Calculated properties

Compound & Space group & System & expt. & Theory & Remark & Result \\
\hline
Pd3TeO6 & R3 & on the lattice of Co3TeO6 & - & DFT-PBEsol & - & average nearest-neighbor distance 1.984 Å; average distance from the Pd site to its 6 nearest neighbors 2.041 Å \\
AgHgSbS3 & Cc & on the lattice of AgHgAsS3 & - & DFT (LDA) & - & hole conductivity effective mass (directional harmonic mean) 0.373 m_e \\
indium gallium phosphide In$_{5}$GaP$_{6}$ & P3m1 & [0001] axis strained uniaxially by +0.75% & - & SCAN & - & effective mass of electrons 0.09 m_e \\
potassium iodide KI & P6$_{3}$/mmc & at p = 2 GPa & KI (Fm-3m) at ambient pressure: volume = 43.78 Å³/atom (diffraction) & DFT-PBE & - & average volume per atom 41 A^3/atom \\
Co-Pt-Ni compound CoPt$_{2}$Ni & Pmm2 & - & - & DFT-PBE & - & average volume per atom 14 A^3/atom \\
Pt$_{3}$S$_{2}$Se$_{4}$ & P3m1 & under biaxial strain of +1% in the (0001) plane & - & PBE+D3(BJ) & - & out-of-plane strain normal to (0001) -1.448 % \\
BaSrHfNbO6 & F-43m & - & - & DFT-r2SCAN & - & ρ 7.093 g cm⁻³; average nearest-neighbor distance 2.209 Å; unit cell dimension a 8.217 Å; average distance from the Nb site to its 6 nearest neighbors 2.029 Å \\
B20 MnSi & - & - & volume = 11.82 Å³/atom (diffraction) & DFT-PBE & - & average volume per atom 12 A^3/atom \\
ScYN2 & P3m1 & - & - & DFT-PBEsol & - & formation enthalpy -1.8 eV/atom \\
Ga2NP & P3m1 & - & - & PET-MAD-S 1.6 (machine-learned potential) & - & formation enthalpy -0.3 eV/atom \\
Ga$_{4}$P$_{2}$AsSb & Pmm2 & +2% (100) biaxial strain, out-of-plane dimension fixed & - & DFT-PBE & - & average nearest-neighbor distance 2.486 Å; minimum first-shell coordination distance d$_{min}$ of P 2.451 Å; maximum first-shell bond length around phosphorus 2.477 Å \\
niobium oxide NbO$_{2}$ & - & ultrathin sheet, biaxial in-plane strain ε = +0.5% & - & PET-OMAD-S (machine-learned potential) & - & strain energy E$_{s}$ 0.999 meV per atom; mean in-plane 2D stress (positive = tensile) 1.277 N/m \\
lithium silver chloride LiAgCl$_{2}$ & R$\bar{3}$m & - & - & DFT-PBEsol & - & average volume per atom 18 A^3/atom \\
Ga$_{2}$SeS & P$\bar{6}$m2 & - & - & DFT (LDA) & - & formation enthalpy -0.7 eV/atom \\
GeSi3O8 & Immm & +2.25% biaxial strain in the (001) plane & - & DFT-PBEsol & - & average volume per atom 9 A^3/atom \\
titanium vanadium oxide TiVO$_{4}$ & I$\bar{4}$m2 & [110], [001] shear strain component = +2.25% & - & DFT-PBE & - & average nearest-neighbor distance 1.921 Å; minimum first-shell coordination distance d$_{min}$ of Ti 1.931 Å; maximum first-shell bond length around titanium 2.023 Å \\
GeSiO$_{4}$ & P2$_{1}$ & under biaxial strain of -1.5% in the (001) plane & - & rVV10 & - & calculated minimum direct band gap 3.975 eV \\
hafnium zirconium niobium nitride HfZr$_{2}$Nb$_{2}$N$_{5}$ & R3m & +1.6% (0001) biaxial strain, out-of-plane dimension fixed & - & DFT-r2SCAN & - & average nearest-neighbor distance 2.259 Å; minimum first-shell coordination distance d$_{min}$ of N 2.230 Å; maximum first-shell bond length around nitrogen 2.344 Å \\
rhombohedral WS$_{2}$ & - & under biaxial strain of -2.4% in the (0001) plane & WS2 (single layer, P63/mmc): hole mass = 0.4 m_e (monolayer, film, 110 K, ARPES) & vdW-DF-C09 & - & hole conductivity effective mass (directional harmonic mean) 0.731 m_e; strain energy E$_{s}$ 19.91 meV per atom; avg. in-plane stress (+ = tension) -7.895 GPa \\
cesium rubidium scandium selenide CsRbSc$_{2}$Se$_{4}$ & C2/m & [001] axis strained uniaxially by -1% & - & DFT-PBE & - & calculated band gap 1.3 eV \\
Ni-Zn-Sn compound NiZnSn$_{2}$ & P$\bar{3}$m1 & at p = 5 GPa & - & DFT (LDA) & - & DOS within ~0.2 eV of E$_{F}$ 0.346 states/eV per atom; Fermi-surface average of v$_{F}$ 9.534 10⁵ m/s \\
SnHfSe$_{2}$S$_{2}$ & - & ultrathin sheet, -0.8% in-plane uniaxial strain perpendicular to the shortest lattice vector & - & DFT-HSE06 & doubtful & electron affinity χ 6.2 eV \\
Sr3HfTiO7 & I4mm & +2% biaxial strain in the (110) plane & - & PET-OMAD-S (machine-learned potential) & - & strain energy E$_{s}$ 8.822 meV per atom; avg. in-plane stress (+ = tension) 5.005 GPa \\
Ba2ZrTiO6 & P4/mmm & - & - & SevenNet-0 (machine-learned potential) & - & average volume per atom 14 A^3/atom \\